Computed values

compound & space group & system & functional & calculated band gap [eV] & measured \\
\hline
SrBi$_{2}$O$_{4}$ (strontium bismuth oxide) & C2/m & - & EV93 & 2.9 & - \\
Ag3AuSe2 & R32 & (10-10) surface, 6.3 Å film & GGA-PBEsol & 1.1 & bulk Ag3AuSe2 (I4132): band gap 0.9 eV (powder, diffuse reflectance) \\